First-principles data

YNi4P2 (P4_2/mnm, #136) was studied in r2SCAN, where its lattice constant a equals 7.067 Å and its lattice constant c equals 3.568 Å.
wurtzite AlN with 16.7% Mg and 16.7% Ge on the cation sublattice (zero external stress, random alloy modelled by one Al32Mg8Ge8N48 SQS) was studied in LDA (remark: not checked against measurements), where its lattice constant a equals 3.130 Å and its lattice constant c equals 5.018 Å.
wurtzite AlN with 12.5% Be and 12.5% Ge on the cation sublattice (zero external stress, random alloy modelled by one Al36Be6Ge6N48 SQS) was studied in LDA (remark: not checked against measurements), where its lattice constant a equals 3.059 Å and its lattice constant c equals 4.912 Å.
Within r2SCAN, SrPt5 (P6/mmm) is found to have a lattice constant a of 5.451 Å and a lattice constant c of 4.357 Å. Experiment gives SrPt5 (P6/mmm) a = 5.397, c = 4.364 Å (Cu5Ca type, X-ray diffraction).
Within r2SCAN, lutetium-doped zinc blende Al0.83Sc0.17N, 4.17 at.% on the cation sublattice (zero external stress, random alloy modelled by one Al38Sc8Lu2N48 SQS) (remark: not checked against measurements) is found to have a lattice constant a of 4.485 Å.
LaRh2Si2 (I4/mmm, #139) was studied in r2SCAN, where its lattice constant a equals 4.123 Å and its lattice constant c equals 10.361 Å.
perovskite SrTiO3 with 3 Ba for Sr in 8 formula units (one quasi-random cell, stress-free, space group Cm, pseudocubic axes a ≤ b ≤ c) was studied in r2SCAN+rVV10 (remark: not checked against measurements), where its lattice constant a equals 3.936 Å, its lattice constant b equals 3.937 Å, its lattice constant c equals 3.937 Å, its volume per formula unit equals 61.02 Å³, its mean bond angle at the anions that join octahedra equals 174.6 degrees and its largest deviation of a cell angle from 90° equals 0.1 degrees.
magnesium-doped ZrO2 in the polar Pca2_1 phase, Mg on 3.12% of cation sites with compensating V_O on 1.56% of O sites ((001) film, ε_xx = ε_yy = 0%, single SQS cell (Zr31MgO63)) was studied in PBEsol (remark: not checked against measurements), where its lattice constant a equals 5.248 Å, its lattice constant b equals 5.049 Å and its lattice constant c equals 5.081 Å.
layered hexagonal (held flat) GaN with Nd on 4.17% of the cation sites (stress-free, one quasi-random Ga46Nd2N48 cell) was studied in PBEsol (remark: not checked against measurements), where its lattice constant a equals 3.344 Å and its lattice constant c equals 4.742 Å.
polar orthorhombic (Pca21) HfO2 with Y on 6.25% of the cation sites and Ta on 6.25% of the cation sites ((001) film at 0% biaxial strain, one quasi-random Hf28Y2Ta2O64 cell) was studied in r2SCAN+rVV10 (remark: not checked against measurements), where its lattice constant a equals 5.239 Å, its lattice constant b equals 5.030 Å and its lattice constant c equals 5.056 Å.
polar orthorhombic (Pca21) HfO2 with Ti on 9.38% of the cation sites (stress-free, one quasi-random Hf29Ti3O64 cell) was studied in HSE06 (remark: not checked against measurements), where its lattice constant a equals 5.261 Å, its lattice constant b equals 5.003 Å and its lattice constant c equals 5.046 Å.
Within r2SCAN, zinc blende AlN co-doped with 33.3% Ca and 16.7% V on the cation sites (zero external stress, random alloy modelled by one Al24Ca16V8N48 SQS) (remark: not checked against measurements) is found to have a lattice constant a of 4.664 Å.
Al0.83Sc0.17N in the NaCl (B1) structure containing 4.17% gadolinium on the metal sites (zero external stress, random alloy modelled by one Al38Sc8Gd2N48 SQS) was studied in PBEsol (remark: not checked against measurements), where its lattice constant a equals 4.185 Å.
Within LDA, Ti-doped polar orthorhombic Hf0.5Zr0.5O2 (Pca2₁) with Ti on 6.25% of cation sites ((111) film, ε_xx = ε_yy = +1%, single SQS cell (Hf15Zr15Ti2O64)) (remark: not checked against measurements) is found to have a lattice constant a of 5.212 Å, a lattice constant b of 4.994 Å and a lattice constant c of 5.012 Å.
polar orthorhombic (Pca21) Hf0.5Zr0.5O2 with La on 6.25% of the cation sites and compensating vacancies on 1.56% of the O sites ((001) film at +1% biaxial strain, one quasi-random Hf15Zr15La2O63 cell) was studied in r2SCAN (remark: not checked against measurements), where its lattice constant a equals 5.351 Å, its lattice constant b equals 5.128 Å and its lattice constant c equals 5.095 Å.
Within r2SCAN, RbCu4Se3 (P4/mmm, #123) is found to have a lattice constant a of 4.013 Å and a lattice constant c of 9.996 Å.
Ta (Im-3m, #229) (P = 8 GPa, hydrostatic and constant) was studied in RPBE, where its lattice constant a equals 3.294 Å. Experimentally, Ta (bcc, Im-3m) at ambient pressure has a = 3.3 Å (298 K).
Within LDA, Sr-site-substituted SrZrO3 in the perovskite structure (2 Ca per 8 f.u.) (one quasi-random atomic arrangement, vanishing stress tensor, symmetry P21/m, pseudo-cubic axes a, b, c from shortest to longest) (remark: not checked against measurements) is found to have a lattice constant a of 4.023 Å, a lattice constant b of 4.028 Å, a lattice constant c of 4.044 Å, a volume per formula unit of 65.52 Å³, a mean bond angle at the anions that join octahedra of 151.3 degrees and a largest deviation of a cell angle from 90° of 1.0 degrees.
anatase TiO2 with 1 Ca for Ti and 2 Ta for Ti in 8 formula units (lowest arrangement found, stress-free, space group P1, the ideal anatase cell's axes a ≤ b) was studied in PBEsol (remark: not checked against measurements), where its lattice constant a equals 3.783 Å, its lattice constant b equals 3.857 Å, its lattice constant c equals 10.259 Å, its volume per formula unit equals 37.43 Å³ and its largest deviation of a cell angle from 90° equals 0.3 degrees.
Within r2SCAN, cubic (zinc blende) Al0.67Sc0.33N with compensating V_cation and V_N at 2.08% and 2.08% of their respective sublattices (zero external stress, random alloy modelled by one Al31Sc16N47 SQS) is found to have a lattice constant a of 4.545 Å.
column-ordered Y-substituted AlN (8.33% of cations, whole columns along c) in the layered hexagonal structure with the buckling fixed at zero (unstrained Al44Y4N48 supercell) was studied in LDA (remark: not checked against measurements), where its lattice constant a equals 3.315 Å and its lattice constant c equals 4.273 Å.
D022 Al3Ta (I4/mmm) (D022 structure) was studied in RPBE, where its lattice constant a equals 3.8829 Å and its lattice constant c equals 8.6138 Å. In the lab, Al3Ta (I4/mmm) shows a = 3.841, c = 8.54 Å (293 K, diffraction).
Within PBEsol, CaSn (Cmcm, #63) (c < a < b setting) is found to have a lattice constant a of 4.734 Å, a lattice constant b of 11.459 Å and a lattice constant c of 4.326 Å. When CaSn (Cmcm) is measured, a = 4.81, b = 11.54, c = 4.35 Å (base-centered orthorhombic Cmcm, single crystal, single-crystal X-ray diffraction, on the paper's own axes).
the polar Pca2₁ phase of ZrO2 with 6.25 cat.% Lu and 6.25 cat.% Nb (zero external stress, random alloy modelled by one Zr28Lu2Nb2O64 SQS) was studied in r2SCAN+rVV10 (remark: not checked against measurements), where its lattice constant a equals 5.270 Å, its lattice constant b equals 5.060 Å and its lattice constant c equals 5.084 Å.